DFT results

| Crystal | Space group | System | Functional | Atomic volume [Å^3/atom] | measured |
|---|---|---|---|---|---|
| Zn3SSeTe | No. 44 | - | Stillinger-Weber (force field) | 23.8 | - |
| Mg2Cd2SeTe3 | No. 38 | - | PET-OMat-S (machine-learned potential) | 33.6 | - |
| Si4GeC3 | No. 215 | - | DFT (LDA) | 12.4 | - |
| Li2BaSe2 | No. 139 | - | rSCAN | 23.0 | - |
| PdCuAsO | P4/nmm | - | MACE-MPA-0 (machine-learned potential) | 17.1 | - |
| ZnN2F2 | C2/m | at 2 GPa | rVV10 | 13.1 | - |
| wurtzite MgTe | - | - | r²SCAN+D3(BJ)-ATM | 33.3 | volume 33.00 Å³/atom (diffraction) |
| NaBeP | No. 187 | - | DFT-PBEsol | 17.2 | - |